Calculated properties

crystal  symmetry  case  method  remark  result  measured
monoclinic MnLi2O3  -  -  r²SCAN+rVV10  -  formation energy -2.3 eV per atom  formation enthalpy = -2.13 eV/atom (powder, quoted experimental value)
MnAs2Se4  C2/m  -  r²SCAN+rVV10  -  formation energy -0.3 eV per atom  -
SnTi2O6  P-31m  -  G0W0@r²SCAN  -  complexity factor of the electrons by G0W0 2; electron mass by G0W0, in the lightest direction 0.74 mₑ; electron mass by G0W0, in the heaviest direction 1.04 mₑ; assured complexity factor of the electrons by G0W0 2; assured density-of-states mass of the electrons by G0W0 1.28 mₑ  -
Au3Pd4Mn  I4/mmm  -  DFT-r2SCAN  -  width of the hyperbolic range of photon energy 0.00 eV; chroma C* 1; lightness L* 81; redness a* 1; yellowness b* 1; least plasma energy over polarisations 5.29 eV  -
SmPdZn  P-62m  (11-21) surface  DFT-r2SCAN  -  surface energy 1.1 J/m²  -
Nb3Si2  P4/mbm  -  DFT-r2SCAN  -  ratio of the second-greatest to the greatest of the three principal plasma energies 1; share of sunlight that a flat surface absorbs 43 %; transmittance of daylight through a film 10 nm thick 24 %; plasmonic quality −ε1/ε2 at 555 nm 0.00; reflectance at 555 nm 51 %; contrast of the reflectance between polarisations at 555 nm 1 points  -
Ga3Mg3Li (1 3 1) surface  Cmcm  -  DFT-r2SCAN  -  surface energy 0.7 J/m²  -
Os2ThSiC  Cmcm  -  DFT-r2SCAN  -  volume 16 Å³ per atom  -
In2Ir2Mg3 (11-20) surface  R-3m  -  DFT-r2SCAN  -  work function 4.2 eV  -
UIr3  Pm-3m  -  DFT-r2SCAN  the magnetic order is undecided  largest atomic moment 0.79 μB; magnetisation 0.09 T; size of the spin polarisation at Fermi level 45 %; lead of parallel spins over the best other order 2 meV per magnetic atom  -
Bi3La4Te (0 0 1) surface  I4/mmm  -  r²SCAN+rVV10  -  surface energy 0.6 J/m²  -
Sb3Te2S2 (4 0 -1) surface  C2/m  -  r²SCAN+rVV10  -  surface energy 0.2 J/m²  -
N3SO2F  Cc  -  r²SCAN+rVV10  -  net magnetic moment 0.0 μB per atom  -
Mo2W2V (2 0 -1) surface  C2/m  -  DFT-r2SCAN  -  work function 4.2 eV  -
NbBiBa2O6  R-3  -  r²SCANh  -  formation energy -2.7 eV per atom  -
CrF3  R-3c  -  r²SCAN+U  -  shear modulus 46.4 GPa; Young's modulus 101 GPa  -